Band gap: theory against experiment

### Tl2GeSe3 (P-1)
| source | value | notes |
|---|---|---|
| DFT (r2SCAN) | 1.39 eV | calculated |
| hybrid DFT (HSE06) | 1.60 eV | calculated |
| DFT-LDA | 1.00 eV | calculated |
| expt. | 1.7 eV | triclinic |

### wurtz-kesterite Li2ZnGeSe4
| source | value | notes |
|---|---|---|
| hybrid DFT (HSE06) | 2.86 eV | calculated |
| DFT (r2SCAN) | 2.30 eV | calculated |
| DFT (PBEsol) | 1.81 eV | calculated |
| expt. | 2.5 eV | powder, diffuse reflectance |
| expt. | 1.86 eV | monoclinic |

### L21 Ni2VAl
| source | value | notes |
|---|---|---|
| DFT-LDA | 0.00 eV | calculated |
| DFT (PBEsol) | 0.00 eV | calculated |
| hybrid DFT (HSE06) | 0.00 eV | calculated |
| expt. | 0 eV | Heusler, a metal, no gap |

### orthorhombic YFeO3 (Pnma)
| source | value | notes |
|---|---|---|
| DFT-LDA | 0.00 eV | calculated |
| DFT (PBE) | 0.58 eV | calculated |
| PBE0 | 4.41 eV | calculated |
| expt. | 2.6 eV | n-type |

### SrPt2 (Fd-3m)
| source | value | notes |
|---|---|---|
| DFT (PBEsol) | 0.00 eV | calculated |
| hybrid DFT (HSE06) | 0.00 eV | calculated |
| DFT-LDA | 0.00 eV | calculated |
| expt. | 0 eV | C15, a metal, no gap |

### c-Zr3N4
| source | value | notes |
|---|---|---|
| mBJ | 1.20 eV | calculated |
| DFT (PBE) | 0.70 eV | calculated |
| GW (G₀W₀@r²SCAN) | 1.16 eV | calculated |
| expt. | 1.6 eV | cubic (c-Zr3N4) |

### Chevrel-phase LiMo6Se8 (R-3)
| source | value | notes |
|---|---|---|
| DFT (PBEsol) | 0.00 eV | calculated |
| DFT (r2SCAN) | 0.00 eV | calculated |
| DFT (PBE) | 0.00 eV | calculated |
| expt. | 0 eV | a metal, no gap |

### BaFe2S3 (Cmcm)
| source | value | notes |
|---|---|---|
| DFT (PBEsol) | 0.00 eV | calculated |
| DFT (r2SCAN) | 0.00 eV | calculated |
| DFT (PBE) | 0.00 eV | calculated |
| expt. | 0.16 eV | Arrhenius fit of resistivity |

### BiB2O4(OH) (P31)
| source | value | notes |
|---|---|---|
| hybrid DFT (HSE06) | 5.14 eV | calculated |
| DFT (r2SCAN) | 4.15 eV | calculated |
| expt. | 4.28 eV | powder, 295 K, UV-Vis diffuse reflectance |

### NbRh (Pmma)
| source | value | notes |
|---|---|---|
| DFT-LDA | 0.00 eV | calculated |
| DFT (PBE) | 0.00 eV | calculated |
| DFT (PBEsol) | 0.00 eV | calculated |
| expt. | 0 eV | B19, a metal, no gap |

### La5AgTi2O7S5 (Pnma)
| source | value | notes |
|---|---|---|
| hybrid DFT (HSE06) | 2.71 eV | calculated |
| DFT (r2SCAN) | 1.89 eV | calculated |
| expt. | 2.2 eV | - |

### NdVO4 (I41/amd)
| source | value | notes |
|---|---|---|
| r²SCAN+U, with Nd³⁺ and U = 5 eV, on the r²SCAN structure | 3.35 eV | calculated |
| expt. | 3.72 eV | optical gap, zircon, single crystal, 298 K, UV-vis absorption |